First-principles data

We ran r2SCAN on Ga4Ba3Si2 [C2/m] and found that its atomic volume is 27.4 Å3/atom.
When NbPbNO2 [P4/mmm] (at 3 GPa) is calculated with PBEsol, the atomic volume is 13.0 Å3/atom.
When AlB2P3 [P63mc] is calculated with PBEsol, the atomic volume is 14.2 Å3/atom.
We ran SevenNet-l3i5 (machine-learned potential) on TlSbF6 [R-3] and found that its atomic volume is 18.1 Å3/atom.
We ran optPBE-vdW on Ti3Sc2N4 [P-3m1] and found that its atomic volume is 11.4 Å3/atom.
When Pt2TaS3Se3 [Cm] is calculated with rev-vdW-DF2, the atomic volume is 20.3 Å3/atom.
We ran r2SCAN+D3(BJ) on corrosive sublimate (HgCl2) [Pnma] (+1.5% biaxial strain in the (100) plane) and found that its atomic volume is 27.3 Å3/atom. Experiment gives unstrained HgCl2 (Pnma) a volume of 27.37 Å³/atom (diffraction).
When V2MoSi5C8 [R3m] is calculated with PBEsol, the atomic volume is 10.9 Å3/atom.
We ran r2SCAN on AlPtYGe [Cmcm] and found that its atomic volume is 19.3 Å3/atom.
When Ru2NiGe2 [I4mm] is calculated with PBEsol, the atomic volume is 12.9 Å3/atom.
When AlCo5 [P4/mmm] is calculated with LDA, the atomic volume is 10.5 Å3/atom.
When AlMn4Ti [F-43m] (-1.5% biaxial strain in the (111) plane) is calculated with vdW-DF-cx, the atomic volume is 11.8 Å3/atom.
We ran PBEsol on CaMg2Ru [Cmcm] and found that its atomic volume is 21.6 Å3/atom.
We ran r2SCAN on Cs4WO5 [I4] and found that its atomic volume is 23.4 Å3/atom.
When Pb2Mn2Ba [I4/mmm] is calculated with vdW-DF-cx, the atomic volume is 26.2 Å3/atom.
When InGeS3 [P-31m] is calculated with vdW-DF3-opt2, the atomic volume is 22.4 Å3/atom.